Calculated properties

r²SCAN+D3(BJ)-ATM predicts that ZrNbMo2Ge2 (Pmn21, no. 31) has a density of states within about 0.4 eV of the Fermi energy of 0.576 states/eV per atom.
r²SCAN-L predicts that CdTi2C (R-3m, no. 166) has a density of states within about 0.4 eV of the Fermi energy of 0.537 states/eV per atom.
DFT (r2SCAN) gives Al2Ga2N2PAs (Cm, no. 8) (2 + 2 superlattice) a ρ_calc of 4.361 g/cm3, a mean nearest-neighbor separation of 2.075 Å, a unit cell dimension a of 9.956 Å, a b-axis lattice constant of 7.089 Å, a length of lattice vector c of 7.064 Å and a conventional unit cell angle β of 90.05 °.
DFT (LDA) gives HfMn2Co2Zn (Imm2) (1 + 1 superlattice) (remark: not the ground state; doubtful: it includes the strain energy of another functional's geometry) an enthalpy of formation of -0.19 eV per atom.
PBEsol+DMFT predicts that Co2AgAl (P4/mmm, no. 123) has a largest long-lived d-shell local moment in the paramagnetic state of 0.885 μ_B, a maximum equal-time d-shell moment of 1.567 μ_B and an effective mass enhancement of 2.708.
DFT (r2SCAN) predicts that Hf3Zr3CN (P3, no. 143) (1 + 1 superlattice) has a volume per atom of 18.2 A^3/atom.
DFT-PBEsol predicts that Cu4InSb (F-43m) has an enthalpy of formation of 0.05 eV per atom.
hybrid DFT (HSE06) predicts that NaAgCdSeS (P3m1, no. 156) (1 + 1 superlattice) has a volume per atom of 23.3 A^3/atom.
rSCAN gives WMoRu2 (P4/mmm, no. 123) a density of states within about 0.4 eV of the Fermi energy of 0.950 states/eV per atom.
DFT-PBEsol gives Ti6TeS (C2/m, no. 12) (2 + 2 superlattice) an enthalpy of formation of -0.64 eV per atom.
DFT-PBEsol gives Ba2SrMgSe2S2 (Pm, no. 6) (1 + 1 superlattice) an effective mass of electrons of 0.41 mₑ.
rVV10 gives a sheet of NiTe (two layers, turned 180°, Te over Ni) (remark: doubtful) a work function of 4.73 eV.
DFT (r2SCAN) gives Li2Au2Ni (Pmmn, no. 59) (2 + 2 superlattice) a spin polarization P close to the Fermi level of -37.33 %.
DFT-PBEsol predicts that tetragonal BaO2 (I4/mmm) (remark: doubtful: it relaxed to a cell whose proportions differ from the given one's by over 8%) has an enthalpy of formation of -1.97 eV per atom. In experiments on BaO2 (I4/mmm), the formation enthalpy is -629.7 kJ/mol (298 K).
DFT-PBEsol gives Pt3PdCoNiSi6 (Pm, no. 6) an enthalpy of formation of -0.61 eV per atom.
TM gives a two-dimensional crystal of Ni2SnTe2 (two layers, turned 180°, Te over Te) a density of states within about 0.2 eV of the Fermi energy of 0.623 states/eV per atom.
hybrid DFT (HSE06) predicts that ZrSnO4 (P-4m2, no. 115) (1 + 1 superlattice) has a ρ_calc of 6.675 g/cm3, a mean nearest-neighbor separation of 2.033 Å, a unit cell dimension a of 3.569 Å, a length of lattice vector c of 5.351 Å, a mean nearest-neighbour (NN) distance of zirconium for a coordination number of 4 of 2.034 Å and a mean nearest-neighbour (NN) distance of tin for a coordination number of 4 of 2.033 Å.
DFT (r2SCAN) predicts that RbKAgP (Ama2) has an enthalpy of formation of -0.42 eV per atom.
DFT-PBEsol gives AgCuZrS3 (Cmcm, no. 63) (remark: doubtful) an effective mass of electrons of 0.51 mₑ.
hybrid DFT (HSE06) predicts that AgAuAl2S4 (P3m1, no. 156) (3 + 3 superlattice) has a ρ_calc of 5.537 g/cm3, a mean nearest-neighbor separation of 2.392 Å, a unit cell dimension a of 3.511 Å, a length of lattice vector c of 41.05 Å, a mean nearest-neighbour (NN) distance of silver for a coordination number of 4 of 2.650 Å and a mean nearest-neighbour (NN) distance of gold for a coordination number of 4 of 2.645 Å.
DFT (LDA) gives BaMg2Sb2 (I4/mmm, no. 139) a photon energy at which the absorption coefficient reaches 10 μm⁻¹ of 1.471 eV, a 589 nm reflectivity of 43.07 %, an optical constant n at 589 nm of 4.270, an imaginary part of the refractive index at 589 nm of 1.492, an optical constant n at 193 nm of 0.721 and an imaginary part of the refractive index at 193 nm of 2.036.
DFT-PBEsol gives AlB2-type chromium diboride a volume per atom of 7.4 A^3/atom. As measured, CrB2 (P6/mmm) has a volume of 7.82 Å³/atom (diffraction).
GW (G0W0@HSE06) gives Zn2In2As2SeS (Pm) (1 + 1 superlattice) a theoretical bandgap energy of 1.13 eV.
DFT (r2SCAN) gives IrCoGe (P4/nmm, no. 129) an enthalpy of formation of -0.06 eV per atom.
PET-OMAD-S (machine-learned potential) predicts that PdAg2Au2 (Pmmm, no. 47) (1 + 1 superlattice) has a G_VRH of 41.13 GPa, an isotropic Young's modulus in the Voigt–Reuss–Hill (VRH) scheme of 112.9 GPa, a VRH Poisson's ratio of 0.373, an aggregate compressional wave velocity V_P of 3.723 km s⁻¹, a S-wave velocity of the polycrystalline material of 1.677 km s⁻¹ and a Debye temperature (elastic) of 222.2 K.
hybrid DFT (HSE06) gives InGaPSb (P2221, no. 17) a median optical transition energy of 4.044 eV.
r²SCAN-L gives Y5B (R-3m, no. 166) (remark: doubtful: it includes the strain energy of another functional's geometry) an enthalpy of formation of 0.03 eV per atom.
MACE-MPA-0 (machine-learned potential) predicts that Hf3Zr3FeSe2 (P-62m, no. 189) (1 + 1 superlattice) has a bulk modulus B_0 of 140 GPa.
PET-MAD-S 1.6 (machine-learned potential) predicts that La4MgAgPb2 (P4/mmm) (1 + 1 superlattice) has a volume per atom of 31.1 A^3/atom.
DFT-PBEsol gives Ti3Ag3Pt2 (R-3m) (2 + 2 superlattice) a volume per atom of 15.9 A^3/atom.
PET-OMat-S (machine-learned potential) predicts that Heusler TiCo2Sn (Fm-3m) has an enthalpy of formation of -0.38 eV per atom. Measurements on it find a formation enthalpy of -154 kJ/mol (powder, 298 K, high-temperature direct synthesis calorimetry).
DFT-PBEsol predicts that PdCd2Cu2Au2 (Pmm2, no. 25) (1 + 1 superlattice) has a density of states within about 0.4 eV of the Fermi energy of 0.311 states/eV per atom.